DFT results

According to r²SCAN, Rb4HgP2 in R-3m has a density of 3.563 g/cm3, a mean nearest-neighbour (NN) spacing of 3.003 Å, a unit-cell parameter a of 5.925 Å, a cell length c of 27.80 Å and an average first-shell bond length around the Rb site of 3.796 Å.
At the mBEEF level, tetragonal Ta2Ru3Al in P4/mmm shows a D(E) averaged from about 0.2 eV below to about 0.2 eV above E_F of 0.745 states/eV per atom.
According to HSE, rhombohedral CsRb2CeCl6 in R3 has a calculated energy band gap of 4.78 eV.
According to HSE, hexagonal LiS in P-6m2 has a calculated energy band gap of 1.15 eV.
At the GGA-PBEsol level, rhombohedral HfNbMo3 in R3m shows an electron-phonon resistivity at 300 K of 10.3 micro-ohm cm.
At the r²SCAN level, orthorhombic CdZnSeTe in I212121 (at a pressure of 6 GPa) shows a calculated energy band gap of 1.39 eV.
At the GGA-PBEsol level, TiAl3-type Pd3In in I4/mmm (+1% (110) biaxial strain) shows a cell volume per atom of 15.8 A^3/atom.
According to r²SCAN, tetragonal CdZn2S3 in I-4m2 has an orientationally averaged effective hole mass (harmonic average) of 0.401 m₀.
According to HSE06+BSE, monoclinic Ca2LaTaO6 in C2/m (+1.12% [100]/[010] shear strain) (remark: doubtful) has an exciton binding energy (lowest direct state) of 0.590 eV and a refractive index n at 589 nm with electron-hole interaction of 2.173.
At the r²SCAN level, trigonal GaAl7Sb8 in P3m1 (remark: without LO-TO splitting) shows a highest-frequency Γ mode without LO–TO splitting of 332 cm-1.
According to HSE, monoclinic Ag2ZnGeS4 in Pc has a maximum phonon frequency at Γ (simulation cell) of 395.5 cm-1.
Experiment gives ZnIn2Se4 (I-4) a volume of 26.60 Å³/atom (diffraction). According to DFT-LDA, defect stannite ZnIn2Se4 in I-42m has a cell volume per atom of 25.9 A^3/atom.
At the MACE-MPA-0 (machine-learned potential) level, In2GaN3 in P3m1 shows an E_f of -0.08 eV per atom.
At the LAK level, tetragonal Th4N4Br3Cl in I4mm shows an orientationally averaged effective hole mass (harmonic average) of 1.077 m₀.
According to SevenNet-0 (machine-learned potential), monoclinic KRbSiF2Cl4 in Cm has a maximum phonon frequency at Γ (simulation cell) of 931.5 cm-1 and a mixing energy relative to Rb2SiF2Cl4 and K2SiF2Cl4 in the C2/m structure of 2.001 meV/atom.
According to revTPSS, cubic LiZrRhSn in F-43m has an electron band mass of 2.57 m₀.
At the DFT-LDA level, monoclinic NaBaAgSnTe2S2 in C2 (remark: doubtful: it includes the strain energy of another functional's geometry) shows an E_f of -0.82 eV per atom.
According to r²SCAN, orthorhombic YLu3Zr2P6 in Amm2 has a mean separation ⟨d⟩ between lutetium and its 6 closest neighbors of 2.733 Å.
At the DFT-LDA level, TaCuGe in P63/mmc shows a cell volume per atom of 14.2 A^3/atom.
According to HSE, MnGaO3 in P63/mmc (remark: doubtful: the run may have ended in a false, metastable or unconverged electronic or spin state) has a calculated energy band gap of 0.00 eV.
At the r2SCAN0 level, Ca4BiTeSBr in I-4m2 shows a cell volume per atom of 29.9 A^3/atom.
According to PET-MAD-S 1.6 (machine-learned potential), hexagonal SrCaNI in P63mc (remark: without LO-TO splitting) has a highest-frequency Γ mode without LO–TO splitting of 450 cm-1.
According to HSE, rhombohedral LiCu2Rh3S6 in R-3 has a density of 5.756 g/cm3, a mean nearest-neighbour (NN) spacing of 2.434 Å, a unit-cell parameter a of 6.135 Å, a cell length c of 16.86 Å, a mean separation ⟨d⟩ between lithium and its 8 closest neighbors of 2.644 Å and a mean separation ⟨d⟩ between copper and its 8 closest neighbors of 2.639 Å.
At the GGA-PBEsol level, orthorhombic La3Bi2S in Immm shows a bulk elastic modulus of 61 GPa.
According to HISS, orthorhombic MgRhCuIn in Pmmm has a D(E) averaged from about 0.2 eV below to about 0.2 eV above E_F of 0.303 states/eV per atom and a ⟨v_F⟩ of 9.337 10⁵ m/s.
At the MS2 level, tetragonal HfTaInAl in P4mm shows a cell volume per atom of 18.5 A^3/atom.
According to HSE, orthorhombic BaMnO2 in Cmcm has a D(E) averaged from about 0.2 eV below to about 0.2 eV above E_F of 0.147 states/eV per atom, a spin polarization P close to the Fermi level of -18.30 % and a maximum local spin moment of 3.570 μB.
At the r²SCAN level, BaPdBiO6 in P312 (remark: without LO-TO splitting) shows a highest-frequency Γ mode without LO–TO splitting of 600 cm-1.
At the r²SCAN level, tetragonal Zn3SnTe4 in I-42m shows a unit-cell parameter a of 6.414 Å, a cell length c of 12.62 Å, a density of 5.281 g/cm3 and a mean nearest-neighbour (NN) spacing of 2.714 Å.
Experiment gives VC (Fm-3m) a band gap of 0 eV (NaCl type, a metal, no gap). According to HSE, rock-salt VC in Fm-3m has a calculated energy band gap of 0.00 eV.
At the PBEsol+DMFT level, rhombohedral Ni5AuSn6 in R-3 (-0.75% (0001) biaxial strain) shows a largest persistent d-electron local moment in the paramagnet of 0.069 μB, a highest instantaneous on-site magnetic moment of the d electrons of 0.973 μB and an effective mass enhancement of 1.204.
At the SevenNet-l3i5 (machine-learned potential) level, Al3Ga2N4As in R3m (remark: doubtful: it relaxed to a cell whose proportions differ from the given one's by over 8%) shows a cell volume per atom of 12.5 A^3/atom.